Stillinger-Weber (force field) predicts that Cd₃S₂Se in P3m1 (-2% biaxial strain parallel to (101̄0)) has a volume of 25.0 Å³/atom.

DFT-PBE gives CPbSnTa in Pmm2 (10 GPa) a lattice constant a of 3.082 Å, a lattice constant b of 3.147 Å, a lattice constant c of 7.842 Å, a density of 11.33 g/cm³, a mean distance to the nearest neighbour of 2.323 Å and a mean distance from the Pb site to its 2 nearest neighbours of 2.228 Å.

DFT-PBEsol gives AsGa₂Rh₅ in Pbam (+1.5% biaxial strain parallel to (100)) a lattice constant a of 5.291 Å, a lattice constant b of 10.28 Å, a lattice constant c of 4.084 Å, a density of 10.89 g/cm³, a mean distance to the nearest neighbour of 2.470 Å and a shortest distance from Ga to its first shell of neighbours of 2.467 Å.

In experiments on HNaO (P21/m), the volume is 10.98 Å³/atom (diffraction). SevenNet-l3i5+D3(BJ) (machine-learned potential) gives HNaO in Pbcm a volume of 9.6 Å³/atom.